{"formula": "Ba-Ca-Ag-Zn compound BaCaAg₂Zn₂", "sg": "#164", "xc": "HSE06", "volume [Å³ per atom]": 26.5}
{"formula": "Ta-Ag-Pd compound Ta₂AgPd₃", "sg": "#6", "xc": "SevenNet-0 (machine-learned potential)", "volume [Å³ per atom]": 16.4}
{"formula": "YKSTe", "sg": "#160", "xc": "r²SCAN", "volume [Å³ per atom]": 30.9}
{"formula": "CaMgSe₂ (calcium magnesium selenide)", "sg": "#166", "xc": "LDA", "volume [Å³ per atom]": 21.9}
{"formula": "MnZn₆CoN₂ (manganese zinc cobalt nitride)", "sg": "#139", "xc": "r²SCAN", "remark": "doubtful: the cell isn't fully relaxed", "volume [Å³ per atom]": 13.0}
{"formula": "V6Mo", "sg": "R-3", "case": "+3% biaxial strain in the (0001) plane", "xc": "r2SCAN+rVV10", "volume [Å³ per atom]": 13.7}
{"formula": "VRu3", "sg": "Pmm2", "xc": "r²SCAN", "volume [Å³ per atom]": 13.4}
{"formula": "WZ InP", "lab value": "InP (F-43m): volume = 25.03 Å³/atom (diffraction)", "xc": "MACE-MPA-0 (machine-learned potential)", "volume [Å³ per atom]": 26.7}